First-principles data

[SCAN+rVV10] monoclinic In2BaCl2Br2 (space group #12): average volume per atom = 36 Å^3/atom
[r2SCAN+rVV10+SOC] orthorhombic PbSnTe2 (space group #59): average volume per atom = 33 Å^3/atom
[r²SCAN] Sr3Ca3SnS8 (space group R-3m), -1.5% uniaxial strain along [11-20]: average volume per atom = 26 Å^3/atom
[r²SCAN] triclinic CdZnSi2SbP3 (space group #1), under 2 GPa pressure: average volume per atom = 21 Å^3/atom
[r²SCAN] orthorhombic calcium sulfate (space group #31): average volume per atom = 13 Å^3/atom [experimental value: CaSO4 (Cmcm): volume 12.73 Å³/atom (diffraction)]
[r²SCAN] L10 VPt: average volume per atom = 14 Å^3/atom [experimental value: volume 14.08 Å³/atom (diffraction)]
[HSE] Ge2Si2C (space group R3m), +2.4% biaxial strain in the (0001) plane: average volume per atom = 17 Å^3/atom
[r²SCAN] tetragonal KCs4CuO2Se (space group #123): average volume per atom = 35 Å^3/atom